Calculated properties

With PBEsol, we obtain for hexagonal dicesium telluride [P6₃/mmc, No. 194] a volume of 46 Å³ per atom.

With r2SCAN, we obtain for orthorhombic Cs₂Te₃ [Cmc2₁, No. 36] (+1.5% shear deformation between [100] and [010]) a mean distance to the nearest neighbour of 3.222 Å, a shortest distance from Cs to its first shell of neighbours of 3.841 Å and a longest distance from Cs to its first shell of neighbours of 4.155 Å.

Calculations on monoclinic Pt₂InSb [P2₁/m, No. 11] with r2SCAN yield a calculated band gap of 0.0 eV.

Calculations on orthorhombic K₄PbI₆ [Pbam, No. 55] (under uniaxial strain of +3% in the [001] direction, other dimensions fixed) with SevenNet-l3i5 (machine-learned potential) yield an energy relative to the unstrained cell of 2.480 meV/atom and a uniaxial stress, positive in tension of 0.588 GPa.

With PET-OMAD-S (machine-learned potential), we obtain for trigonal GaAlN₂ [P3m1, No. 156] (+1% isotropic strain within the (0001) plane) an energy relative to the unstrained cell of 2.905 meV/atom and a mean in-plane stress, positive in tension of 4.213 GPa.

Calculations on cubic nickel monosilicide [F4̄3m, No. 216] (at p = 12 GPa) with MS2 yield a density of states within about 0.2 eV of the Fermi level of 0.436 states/eV per atom and a mean Fermi velocity of 9.119 10⁵ m/s.

Calculations on Co4Ni3Cu [Pmmm] with LDA yield a lattice constant a of 3.399 Å, a lattice constant b of 3.512 Å, a lattice constant c of 6.804 Å, a density of 9.716 g/cm³, a mean distance to the nearest neighbour of 2.397 Å and a shortest distance from Co to its first shell of neighbours of 2.394 Å.

With PBE+rVV10L, we obtain for orthorhombic AgCuO₄ [Amm2, No. 38] a calculated band gap of 0.0 eV.

Calculations on monoclinic InGaS₃ [Cm, No. 8] (under biaxial strain of +1.5% in the (010) plane, other dimensions fixed) with PET-MAD-S 1.6+D3(BJ) (machine-learned potential) yield an energy relative to the unstrained cell of 4.314 meV/atom and a mean in-plane stress, positive in tension of 2.068 GPa.

With PBE, we obtain for Sr2TiRuO6 [P4/mmm] (at 10 GPa) a volume of 12 Å³ per atom.

With PBE, we obtain for rhombohedral Ta₂CoNiSi₂ [R3m, No. 160] (remark: doubtful: it includes the strain energy of another functional's geometry) a formation energy of -0.5 eV per atom.

Calculations on rhombohedral HfZr₂Nb₂N₅ [R3m, No. 160] with PBE yield a formation energy of -1.4 eV per atom.

Calculations on hexagonal MnFe₂Pt [P6̄m2, No. 187] with MACE-MPA-0 (machine-learned potential) yield a formation energy of 0.0 eV per atom.

With PBE, we obtain for NaHgSb [P63/mmc] a bulk modulus of 23 GPa.

With r2SCAN, we obtain for tetragonal CsKCr₂F₈ [P4/nmm, No. 129] a magnetic moment of 0.0 μB per atom.

Calculations on cubic Ta₆AuAg [Pm3̄, No. 200] with SevenNet-l3i5 (machine-learned potential) yield a formation energy of 0.1 eV per atom.

With PBEsol, we obtain for rhombohedral ScInN₂ [R3̄m, No. 166] (-1.2% isotropic strain within the (0001) plane) a strain normal to the (0001) plane of 0.688 %.

With rev-vdW-DF2, we obtain for hexagonal boron monophosphide [P6₃/mmc, No. 194] (at p = 3 GPa) a shear modulus (Hill average) of 56.43 GPa, a Young's modulus (Hill average) of 140.8 GPa, an elastic constant C11 of 442.7 GPa, an elastic constant C12 of 139.8 GPa, an elastic constant C13 of 2.93 GPa and an elastic constant C33 of 57.40 GPa. Measurements on BP (F-43m) at ambient pressure find a shear modulus of 136 GPa and a Young's modulus of 324 GPa.

With HSE06@PBE, we obtain for cubic cesium hexafluorostannate(IV) [Fm3̄m, No. 225] a calculated smallest direct gap of 8.212 eV.

Calculations on a free-standing 2D crystal of MoSeTe (strained -0.75% along both in-plane axes) with LDA (remark: doubtful) yield an electron affinity of 5.0 eV.

Calculations on TaVO5 [Cmcm] with PBEsol (remark: doubtful) yield an electron effective mass of 0.53 electron masses.

With LDA, we obtain for monoclinic Ga₃P₂As [Cc, No. 9] (under biaxial strain of -3% in the (001) plane, other dimensions fixed) a hole mass (harmonic mean over directions) of 0.182 m_e.

Calculations on hexagonal CuIn₂SnO₆ [P6̄m2, No. 187] with r²SCAN+rVV10 yield a magnetic moment of 0.1 μB per atom.

With rev-vdW-DF2, we obtain for trigonal molybdenum(IV) oxide [P3̄m1, No. 164] a volume of 12 Å³ per atom. When MoO2 (P21/c) is measured, the volume is 10.83 Å³/atom (diffraction).

Calculations on SnWS3Se [P3m1] with r2SCAN (remark: doubtful: it includes the strain energy of another functional's geometry) yield a formation energy of -0.4 eV per atom.

Calculations on AgIn2 [I4/mmm] (at 0.5 GPa) with PBE yield a calculated band gap of 0.0 eV. Experiment gives AgIn2 (C16, I4/mcm) at ambient pressure a band gap of 0 eV (a metal, no gap).

With PBEsol, we obtain for monoclinic In₂NSb [Cm, No. 8] (-3.6% [100] uniaxial strain) (remark: doubtful: the average over energy may be far from the value at the Fermi level itself, and can even change the other way) a density of states within about 0.2 eV of the Fermi level of 0.183 states/eV per atom.

Calculations on rhombohedral V₂CSi [R3̄m, No. 166] (+0.75% isotropic strain within the (0001) plane) with PW91 yield a mean Fermi velocity of 2.855 10⁵ m/s.

Calculations on rock-salt lead monoselenide (+2% isotropic strain within the (001) plane) with revTPSS yield a volume of 30 Å³ per atom. In experiments on unstrained PbSe (Fm-3m), the volume is 28.45 Å³/atom (120 K, diffraction).

With revTPSS, we obtain for monoclinic In₄Al₂P₅Sb [Cm, No. 8] a calculated band gap of 0.2 eV.

With AM05, we obtain for zinc-blende magnesium monosulfide a static dielectric constant of 7. As measured, MgS (rock salt, Fm-3m) has a static permittivity of 11.

With RPBE, we obtain for a free-standing 2D crystal of RuCoCl₆ a work function of 5.9 eV.